Simulation summary

[HSE06 hybrid DFT] CaTlInBr4 [Cm]: V/N = 37.4 Å³/atom
[r2SCAN meta-GGA] hexagonal HfB2, ε_[1-100] = +2%, uniaxial: V/N = 10.0 Å³/atom [expt.: unstrained HfB2 (P6/mmm): volume = 9.90 Å³/atom (diffraction)]
[r2SCAN+D3(BJ)] Zr2PbGeS6Se2 [Cm], (100) plane strained biaxially by +0.5%: V/N = 23.8 Å³/atom
[HSE06 hybrid DFT] Cd2STe [Pmn2_1], P = 1.5 GPa: V/N = 29.1 Å³/atom
[DFT (PBEsol)] LiZrSe2 [P-3m1]: V/N = 19.4 Å³/atom
[r2SCANh+SOC] In4PAsSb2 [R3m], at 0.5 GPa: V/N = 30.5 Å³/atom
[DFT (PBEsol)] BAl6Sb6As [R3m]: V/N = 26.6 Å³/atom
[mBEEF] L12 Pt3Pb [Pm-3m]: V/N = 16.5 Å³/atom [expt.: volume = 16.71 Å³/atom (diffraction)]
[DFT (PBEsol)] In3GaAlAs5 [Imm2]: V/N = 25.9 Å³/atom
[DFT (PBEsol)] Cd2Zn4S3Se3 [P3m1]: V/N = 22.5 Å³/atom
[DFT (PBEsol)] InAlPSb [Pmm2], P = 1.5 GPa: V/N = 26.2 Å³/atom
[PBEsol+D3] AlGaAs2O8 [I-4m2]: V/N = 10.3 Å³/atom
[HSE06 hybrid DFT] Hf2WAl3 [R-3m], ε_[0001] = +1.5%, uniaxial: V/N = 17.6 Å³/atom
[PBEsol+U] ramsdellite-type TiO2, P = 10 GPa: V/N = 10.5 Å³/atom [expt.: TiO2 (Pnma) at ambient pressure: volume = 11.43 Å³/atom (diffraction)]
[DFT (PBEsol)] Cd3Al2Te6 [R3]: V/N = 33.2 Å³/atom
[DFT (PBEsol)] MgCd5Zn4Sn2 [I4/mmm]: V/N = 19.7 Å³/atom